{"compound": "MoRuBe", "space_group": "Ima2", "method": "r2SCAN+rVV10", "width of the hyperbolic range of photon energy [eV]": 0.00, "chroma C*": 1, "lightness L*": 82, "redness a*": 1, "yellowness b*": 0.0, "least plasma energy over polarisations [eV]": 2.86}
{"compound": "K3BS3", "space_group": "P21/c", "method": "HSE06", "calculated band gap [eV]": 3.81}
{"compound": "Ni3InSnSe2", "space_group": "R-3m", "system": "(0001) surface, no spin", "method": "PBEsol", "surface energy [J/m²]": 0.56}
{"compound": "Fe₅Pt(1 3 1)", "space_group": "Cmmm", "method": "r²SCAN", "work function [eV]": 4.83}
{"compound": "SnTaS2", "space_group": "P63/mmc", "method": "r²SCAN", "spin polarisation of the current, negative for the minority spin [%]": 0.00, "lowest plasma frequency of any direction [eV]": 2.52, "highest plasma frequency of any direction [eV]": 5.01, "resistivity times mean free path [10⁻¹⁶ Ω m²]": 25.2, "resistivity times mean free path, along the best axis [10⁻¹⁶ Ω m²]": 19.3, "resistivity times mean free path, along the worst axis [10⁻¹⁶ Ω m²]": 65.8}
{"compound": "Li₅CuAl₂", "space_group": "R3m", "system": "spin-orbit: if heavy", "method": "r²SCAN", "logarithmic mean energy of the phonons that couple in r2SCAN, with any correction for spin-orbit coupling [meV]": 19.5, "London penetration depth without defects in r2SCAN, with any correction for spin-orbit coupling [nm]": 38, "coherence length without defects in r2SCAN, with any correction for spin-orbit coupling [nm]": 412, "spread of the superconducting gap over the Fermi surface in r2SCAN, with any correction for spin-orbit coupling [%]": 35, "product of λ and the phonons' mean square energy in r2SCAN, with any correction for spin-orbit coupling [meV²]": 366}
{"compound": "Sc₆In₂O", "space_group": "P4/mmm", "method": "r²SCAN", "density [g/cm³]": 4.76, "energy above competing phases [meV/atom]": 6, "cohesive energy [eV/atom]": 4.59, "states at Fermi level [per eV per atom]": 0.55}
{"compound": "Ti₂SbP", "space_group": "P6₃/mmc", "method": "r²SCAN", "formation energy [eV per atom]": -1.01}
{"compound": "Tc₆Ru₂H", "space_group": "Fm3̄m", "method": "r²SCAN", "net magnetic moment [μB per atom]": 0.00}
{"compound": "Zn₄TeSe₃(112̄3)", "space_group": "R3m", "method": "r2SCAN+rVV10", "surface energy [J/m²]": 0.61}
{"compound": "MgZn₃O₄", "space_group": "Cm", "method": "r²SCAN", "remark": "without LO-TO splitting", "highest zone-center phonon frequency [cm⁻¹]": 554}
{"compound": "Pb₂(BO₃)Br", "space_group": "P321", "expt.": "band gap = 3.33 eV (UV absorption edge)", "method": "HSE06", "calculated band gap [eV]": 4.28}
{"compound": "CuHf₄N₃", "space_group": "R3̄m", "method": "r2SCAN+rVV10", "density [g/cm³]": 13.02, "energy above competing phases [meV/atom]": 88, "cohesive energy [eV/atom]": 7.14, "states at Fermi level [per eV per atom]": 0.25}
{"compound": "HfRuGa(112̄1)", "space_group": "P6̄2m", "method": "PBEsol", "surface energy [J/m²]": 2.16}
{"compound": "Na₄SiO₄", "space_group": "P1̄", "method": "r²SCAN", "shear modulus [GPa]": 35, "Young's modulus [GPa]": 89}
{"compound": "MgCdTe₂", "space_group": "P4̄m2", "method": "TASK", "calculated excess of the least direct gap over the band gap in TASK [eV]": 0.00}
{"compound": "AuSb2", "space_group": "Pa-3", "method": "Meep, on r2SCAN", "wire-grid extinction ratio at 193 nm [dB]": 10.7, "wire-grid transmittance at 193 nm [%]": 26}
{"compound": "LaPtI", "space_group": "P3̄m1", "method": "r²SCAN", "density [g/cm³]": 7.56, "energy above competing phases [meV/atom]": -28, "cohesive energy [eV/atom]": 5.11}
{"compound": "Sc₂O₂S", "space_group": "P6₃/mmc", "expt.": "volume = 13.43 Å³/atom (diffraction)", "method": "r2SCAN+rVV10", "volume [Å³ per atom]": 13.4}
{"compound": "Mn₁₇Fe₁₂(2 1 1)", "space_group": "I4̄3m", "method": "r²SCAN", "surface energy [J/m²]": 1.92}
{"compound": "Mg₃Nb₂O₈", "space_group": "C2/c", "method": "r2SCAN+U, under hydrostatic pressure", "bulk modulus under hydrostatic pressure [GPa]": 144}
{"compound": "NaLiZnS2", "space_group": "P3m1", "method": "r2SCAN+rVV10", "formation energy [eV per atom]": -1.25}
{"compound": "K₂SO₄", "space_group": "P2₁/m", "system": "spin-unpolarized", "expt.": "K2SO4 (arcanite, Pnma): density = 2.66 g/cm³", "method": "r2SCAN+rVV10", "density [g/cm³]": 2.55, "cohesive energy [eV/atom]": 4.38}
{"compound": "WFeB", "space_group": "Pnma", "system": "(001) surface", "method": "r²SCAN", "surface energy [J/m²]": 3.25}